First-principles data

At the GGA-PBEsol level, double perovskite FeCrLa2O6 (R-3, #148) (+1.5% uniaxial strain along [1-100]) shows a magnetic moment of 0.2 μB per atom.
According to GGA-PBEsol, CuF (I4/mmm) has a magnetic moment of 0.0 μB per atom.
According to GGA-PBE, CoRh (P-6m2, #187) (+1.5% biaxial strain in the (11-20) plane, other dimensions held) has a magnetic moment of 1.3 μB per atom.
According to GGA-PBE, CrPtO2 (C2/m, #12) (+1.5% uniaxial strain along [001]) has a magnetic moment of 0.0 μB per atom.
At the LDA level, Heusler FeCo2Si shows a magnetic moment of 1.2 μB per atom. Experimentally, FeCo2Si (Fm-3m) has a saturation moment per atom of 1.48 μB (1.8 K, SQUID magnetometry).
According to GGA-PBE, GaAg4Mn2Si (R-3m, #166) has a magnetic moment of 1.0 μB per atom.
According to r²SCAN, V2MnKO7 (P2/c, #13) has a magnetic moment of 0.4 μB per atom.
At the LDA level, Ba2CuWO6 (Fm-3m) (+1.2% shear strain between [110] and [001]) shows a magnetic moment of 0.0 μB per atom.
At the PBE+U level, VTiO4 (Pmn2_1, #31) (+0.5% biaxial strain in the (001) plane) shows a magnetic moment of 0.2 μB per atom.
At the WC level, double perovskite WCuSr2O6 shows a magnetic moment of 0.0 μB per atom.
At the GGA-PBEsol level, NiCoMn2 (Pmmm, #47) (remark: not the ground state) shows a magnetic moment of 0.6 μB per atom.
At the PBE+U level, IrMnCa3O6 (R-3c, #167) shows a magnetic moment of 0.4 μB per atom.
According to HSEsol, In2NiO4 (Fd-3m, #227) has a magnetic moment of 0.3 μB per atom.
At the GGA-PBEsol level, HfNb2TiO8 (Cmm2) shows a magnetic moment of 0.1 μB per atom.
At the PBE+U level, MnNaS2O8 (P321, #150) shows a magnetic moment of 0.3 μB per atom.
At the rSCAN level, Ru2BiKO6 (Imm2, #44) (-4.5% uniaxial strain along [001]) shows a magnetic moment of 0.4 μB per atom.
According to GGA-PBE, Ni3PdCo2Fe2 (Pmm2, #25) (+2% biaxial strain in the (001) plane) has a magnetic moment of 1.4 μB per atom.
According to GGA-PBEsol, Mn6InGaN2 (P4/mmm) (-3% biaxial strain in the (001) plane) has a magnetic moment of 0.7 μB per atom.
At the GGA-PBEsol level, B2 FeCo (Pm-3m, #221) shows a magnetic moment of 2.3 μB per atom. When FeCo (Pm-3m) is measured, the saturation moment per atom is 2.4 μB (nearly complete atomic order).
At the RPBE level, L10 FeNi (P4/mmm) (+2% biaxial strain in the (001) plane, other dimensions held) shows a magnetic moment of 1.7 μB per atom. Measurements on unstrained FeNi (alloy, Fm-3m) find a saturation moment per atom of 1.64 μB (magnetic induction).
According to r²SCAN, VErO4 (I-4m2, #119) has a magnetic moment of 0.5 μB per atom.
At the GGA-PBE level, FePdLaGe2 (F222, #22) (-2.4% biaxial strain in the (001) plane) shows a magnetic moment of 0.0 μB per atom.
According to GGA-PBE, NiCoSi (F-43m, #216) has a magnetic moment of 0.5 μB per atom.
According to GGA-PBE, Ta3CrFe3Ni9 (P-6m2) has a magnetic moment of 0.0 μB per atom.